compound	symmetry	case	functional	mean atomic volume [Å^3/atom]	expt.
CoGe3	Cmce	nonmagnetic calculation	r2SCAN	15.5	-
ZrCr2NiO6	P-1	-	r2SCAN+U	10.8	-
BiYSr2Se5	C2/m	-	r2SCAN	31.4	-
HfGaSbO6	P321	-	r2SCAN+rVV10	11.2	-
In2O3	C2/m	nonmagnetic calculation	r2SCAN	13.2	In2O3 (R-3c): volume 12.61 Å³/atom (diffraction)
Zn2GeO3	P21/c	-	r2SCAN	13.3	-
Ta3FeO6F6	P-1	-	r2SCAN+U+rVV10	13.5	-
Bi2GeS5	R-3m	-	r2SCAN+rVV10	23.6	-
GaZn2Sc	Cmcm	-	r2SCAN	16.5	-
Sr3Ca3Ti2Ge4O18	P1	-	r2SCAN	11.0	-
FeOCl2	Immm	-	r2SCAN+U+rVV10	18.9	-
C3Sb4	P-1	-	r2SCAN+rVV10	22.3	-
GdV	P4/nmm	-	r2SCAN	23.7	-
Ir3NiCr2	P-62m	-	r2SCAN	13.2	-
FeTeSe	Pmn2_1	-	r2SCAN	22.3	-
WSr3P4	Pnma	-	r2SCAN	26.1	-
AlZrSb	P4/nmm	-	r2SCAN+rVV10	21.9	-
SnGa4O8	C2/m	nonmagnetic calculation	r2SCAN+rVV10	11.4	-
Cu3TiSi3	Cmcm	-	r2SCAN	12.7	-
AlLa3O	Pm-3m	-	r2SCAN+rVV10	25.3	-
MgSeO3	P-1	-	r2SCAN+rVV10	11.8	-
SnFe9	P-1	-	r2SCAN	12.5	-
SnSr4O5	P2_1/c	-	r2SCAN	18.1	-
V3ScCa4O12	Ia-3	-	r2SCAN	12.8	-